{"formula": "NaSbTe2", "sg": "C2/c", "xc": "HSE06", "theoretical energy gap [eV]": 0.73, "observed": "NaSbTe2 (alloy, Fm-3m): band gap 0.47 eV"}
{"formula": "Be2ZnCd2SSe4", "sg": "Cm", "case": "P1 order with 50% unlike pairs", "xc": "PBEsol+D3(BJ)", "theoretical energy gap [eV]": 1.47}
{"formula": "Li2HgGeS2Se2", "sg": "Fmm2", "case": "under biaxial strain of +1% in the (001) plane", "xc": "DSH", "theoretical energy gap [eV]": 2.59}
{"formula": "SnInSbTe4", "case": "free-standing 2D crystal", "xc": "HSEsol", "theoretical energy gap [eV]": 0.58}
{"formula": "NbMo2CrN4", "sg": "P3m1", "case": "P3m1-type order, 4% pairs of dissimilar atoms", "xc": "PBEsol+DMFT", "theoretical energy gap [eV]": 0.00}
{"formula": "Hf2PtS2Se4", "sg": "Cm", "case": "uniaxial strain ε = -2% along [001]", "xc": "HSE06+D3(BJ)", "theoretical energy gap [eV]": 1.45}
{"formula": "Sc4AgNi2Mg", "sg": "R-3m", "xc": "HSE06", "theoretical energy gap [eV]": 0.00}
{"formula": "NbMoTe4", "case": "sheet", "xc": "PBEsol", "theoretical energy gap [eV]": 0.00}
{"formula": "Ca3GeO", "sg": "Imma", "xc": "r2SCAN50", "theoretical energy gap [eV]": 2.43, "observed": "optical gap 0.8 eV (from a Tauc plot for a direct gap, at room temperature, by diffuse reflectance, on a pressed powder)"}
{"formula": "Rb2TeCl4I2", "sg": "I4/m", "xc": "HSE06", "theoretical energy gap [eV]": 2.73}
{"formula": "ScCoSiC", "sg": "Pmc2_1", "xc": "r2SCAN", "theoretical energy gap [eV]": 0.00}
{"formula": "MgLa2Te4", "sg": "R-3m", "xc": "optPBE-vdW", "theoretical energy gap [eV]": 1.45}